| Formula | Space group | System | Method | Remark | Result | expt. |
|---|---|---|---|---|---|---|
| rhombohedral MgGeO3 (magnesium metagermanate) | R32 | - | SevenNet-l3i5 (machine-learned potential) | - | volume 10.0 Å³ per atom | MgGeO3 (C2/c): volume 10.88 Å³/atom (293 K, diffraction) |
| CH4N2Te | Pnma | - | r2SCAN+D3(BJ) | - | mean electron effective mass 1.10 electron masses | - |
| orthorhombic Co2TaY2 | Immm | (001) in-plane biaxial strain of +1.5% | DFT-PBEsol | - | density of states within about 0.2 eV of the Fermi level 0.895 states/eV per atom; energy relative to the unstrained cell 5.496 meV/atom; mean in-plane stress, positive in tension 3.184 GPa | - |
| rhombohedral HoNaS2 | R-3m | - | r2SCAN50 | not the ground state | computed band gap 5.72 eV | - |
| monoclinic CaCdNb4O12 | C2/m | uniaxial ε_[010] = -1.5%, ε_⊥ = 0 | DFT-HSE06 | - | computed band gap 4.86 eV | - |
| monoclinic Fe2Ni2Pt3 | Cm | -3% biaxial (010) strain at constant perpendicular cell length | rMS-RPBEl | - | net magnetic moment 1.16 μB per atom | - |
| Y2ZnIn | Amm2 | - | PET-MAD-S 1.6 (machine-learned potential) | - | lowest optical phonon at the zone centre (negative if imaginary) 95.15 cm⁻¹ | - |
| cubic HfKLaO6Ti | F-43m | - | GW (G0W0@PBE) | - | computed band gap 3.93 eV | - |
| rhombohedral Cl2GeLa2 | R-3m | - | PBEsol+D3(BJ) | - | computed smallest direct gap 0.442 eV | - |
| tetragonal In2Mg | I4/mmm | - | mBEEF | - | density of states within about 0.2 eV of the Fermi level 0.397 states/eV per atom; mean Fermi velocity 11.81 10⁵ m/s | - |
| kesterite-type CZGeSe | - | - | DFT-r2SCAN | - | volume 21.8 Å³ per atom | Cu2ZnGeSe4 (I-42m): volume 21.73 Å³/atom (diffraction) |
| orthorhombic Al3Ti2Zn3 | Pmmm | - | DFT-PBEsol | - | volume 14.7 Å³ per atom | - |
| cubic CsH (caesium hydride) | Pm-3m | +3% biaxial (111) strain at constant perpendicular cell length | PET-OMAD-S (machine-learned potential) | - | energy relative to the unstrained cell 4.169 meV/atom; mean in-plane stress, positive in tension 0.794 GPa | - |
| tetragonal MnPb4Se4Te | I-4 | - | DFT-PBEsol | - | net magnetic moment 0.50 μB per atom | - |
| trigonal CdSe2Zn | P3m1 | (0001) in-plane biaxial strain of -3.6% | DFT-r2SCAN | - | lowest optical phonon at the zone centre (negative if imaginary) 37.85 cm⁻¹ | - |
| hexagonal TiO2 (titanium(IV) oxide) | P63/mmc | P = 6 GPa | r2SCANh | - | computed band gap 4.93 eV | TiO2 (anatase, I41/amd) at ambient pressure: band gap 3.2 eV (bulk value) |
| monoclinic CuPd4Se | C2/m | - | MACE-MPA-0 (machine-learned potential) | - | formation energy -0.10 eV per atom | - |
| monoclinic Co3NiRu2 | Pm | P = 3 GPa | DFT-r2SCAN | - | longest distance from Ni to its first shell of neighbours 2.623 Å; change in volume -1.195 % | - |
| monoclinic S4Sc4Si | Cc | - | DFT-PBEsol | - | density of states within about 0.4 eV of the Fermi level 0.490 states/eV per atom | - |
| monoclinic AgCdGaSeTe2 | Cc | - | DFT-HSE06 | - | computed band gap 0.99 eV | - |
| rhombohedral Se6TeZn7 | R3m | - | DFT-PBEsol | - | hole mass (harmonic mean over directions) 0.263 m_e | - |
| HgZn3SeTe3 | Amm2 | - | B1WC | - | computed band gap 0.84 eV | - |
| trigonal CV2 | P-3m1 | +2% biaxial (11-20) strain at constant perpendicular cell length | AM05 | - | density of states within about 0.2 eV of the Fermi level 0.534 states/eV per atom; mean Fermi velocity 2.039 10⁵ m/s | - |
| trigonal Cl6CrRbV | P-31c | (0001) in-plane biaxial strain of +0.5% | DFT-HSE06 | - | strain normal to the (0001) plane -0.485 % | - |